r2SCAN predicts that Hf3Cu4Si2 [P-62m] has a bulk modulus of 160 GPa.
r2SCAN predicts that Al₈Mg₃Na [No. 156] has a net magnetic moment of 0.00 μB/atom.
r2SCAN gives Ga₂Au₅ [No. 15] a density of 14.72 g/cm³, a cohesive energy of 3.34 eV/atom and a states at Fermi level of 0.28 per eV per atom.
RPBE gives a (001)-oriented Co₂TbGe₂ surface [No. 139] an adsorption energy of N by RPBE of -0.34 eV, an adsorption energy of O by RPBE of -1.13 eV and an adsorption energy of N less that of O by RPBE of 0.792 eV.
r²SCAN+U+rVV10 predicts that Ni₇GeO₁₆ [No. 164] has a formation energy of -0.80 eV/atom.
r2SCAN gives a (121)-oriented Be₂GeSiP₄ surface [No. 82] a surface energy of 1.24 J/m2.
r2SCAN predicts that Cu₇Li [No. 225] has a formation energy of -0.01 eV/atom.
r2SCAN predicts that Ca4AgIn12 [Im-3m] has a mean energy of a set of vacancies of 0.45 eV.
r²SCAN+DMFT at 600 K with a fixed double counting gives V₃Si₂O₈ [No. 64] (double counting: fixed, kelvin: 600) a magnetic ions' share of the states at the poorer edge of the gap by DMFT, taken as 0 if there is no gap or a wide band sets it of 0.00 %.
r2SCAN gives TiHf₅N₆ [No. 12] a shear modulus of 169 GPa and a Young's modulus of 421 GPa.
the study of a defect (r²SCAN, against HSE06's band edges) predicts that interstitial Fe in Ca5Ga6O14 [Cmc21] has a defect's formation energy in mid-gap, under the growth that favours it of 1.18 eV and an interstitial's formation energy in mid-gap, from its element of 1.18 eV.
r2SCAN gives Pt₄Ni₃W₂ [No. 12] a formation energy of -0.25 eV/atom.
r2SCAN predicts that Mn2FeSn3 [Cmmm] has a volume of 19.3 Å³/atom.
RPBE predicts that a (110)-oriented cubic Laves phase Ir₂U surface has an adsorption energy of S by RPBE of -2.17 eV.
r²SCAN+rVV10 predicts that GeSiTe₃ [No. 162] has a shear modulus of 13 GPa and a Young's modulus of 34 GPa.
HSE06 predicts that wurtzite-derived MoZn₃N₄ has a volume of 12.2 Å³/atom. Measurements on it find a volume of 12.33 Å³/atom (295 K, diffraction).
r²SCAN+rVV10 predicts that the (01-12) surface of L11 NiCu [R-3m] has a work function of 4.96 eV.
r2SCAN gives PdSc₁₅Ge₃₂ [No. 8] a net magnetic moment of 0.00 μB/atom.
r²SCAN, without spin-orbit coupling, over all directions gives Al₂AuAgO₄ [No. 187] a mean electron effective mass of 0.58 m_e.
r2SCAN gives Os₂K₃RbO₆ [No. 147] a calculated band gap of 1.91 eV.
r²SCANh gives Zn₂₄Hg₇GeS₃₂ [No. 8] a volume of 21.0 Å³/atom.
r²SCAN+rVV10 gives In₃₁PdSb₃₂ [No. 215] a volume of 34.4 Å³/atom.
r2SCAN gives Ga₂La₅ [No. 15] (treated as non-magnetic) a density of 6.35 g/cm³, a cohesive energy of 4.00 eV/atom and a states at Fermi level of 1.087 per eV per atom.
r2SCAN predicts that Ag₂Mg₉Sr [No. 141] has a formation energy of -0.12 eV/atom.
r2SCAN gives a neutral vacancy on the Pt sublattice in Pt₂MnSc [No. 139] a change of the net moment by a vacancy of -0.50 μB.
r²SCAN+rVV10 predicts that Al2GeSe [P-4m2] has a density of 3.63 g/cm³, an energy above competing phases of 32 meV/atom and a cohesive energy of 3.97 eV/atom.
r²SCAN+rVV10 predicts that Hf₂Sb₃Te [No. 8] has a bulk modulus of 85 GPa.
r2SCAN gives PtScSi₂ [No. 62] (treated as non-magnetic) a calculated band gap of 0.00 eV.
an optimally tuned hybrid (PBE-based) predicts that InNaS₂ [No. 166] has a tuned share of exact exchange at short range of 25.3 % and a spread of the Wannier function that it's tuned on of 2.46 Å².
a search for surface states (r²SCAN) predicts that AlZn₂CuSe₄ [No. 121] (remark: may differ on a face or cut of like energy) has a calculated semilocal surface band gap of 1.48 eV.
r2SCAN predicts that a (101̄)-oriented NbHf₇Mg₁₆O₃₂ surface [No. 12] has a surface energy of 1.05 J/m2.
r²SCANh predicts that Y7V8SbO32 [I-4] has a volume of 11.7 Å³/atom.